Cd2TeSe (space group P-4m2) was studied in optB88-vdW, where its mean atomic volume equals 33.2 Å³ per atom.
AlLi7Ca4 (space group P2/m, no. 10) was studied in PBEsol, where its mean atomic volume equals 25.6 Å³ per atom.
Within PBE+D3, the (001) surface of ZnSb2O6 (space group P42/mnm) (18.7 Å film) is found to have a theoretical minimum direct energy gap of 0.818 eV. Experimentally, bulk ZnSb2O6 (P42/mnm) has a band gap of 3.31 eV (single crystal, 295 K, UV-vis absorption edge).
The (110) surface of SiO2 (space group I-4) (12.5 Å film) was studied in optB88-vdW (remark: doubtful: it includes the strain energy of another functional's geometry), where its surface formation energy equals 1.74 J/m^2. When SiO2 (phase not stated) is measured, the mean surface energy is 0.307 J/m² (silica).
Within RPBE, Au2AgSn3 (space group P-6m2) is found to have an electronic density of states near the Fermi level (within about 0.4 eV) of 0.343 states/eV per atom.
Within PBEsol, the (100) surface of Cd2SSe (space group Pmn21) (4.2 Å film) is found to have an IP of 5.83 eV.
NiPtTe2 (10-10) (space group P-3m1, no. 164) (10.8 Å film) was studied in optB88-vdW (remark: doubtful: it includes the strain energy of another functional's geometry), where its surface formation energy equals 0.67 J/m^2.
A Bi dopant on a Sb site in Sb2AsPO10 (space group C2, no. 5) (1 in 4) was studied in PBE, where its energy of substitution equals 2.21 eV.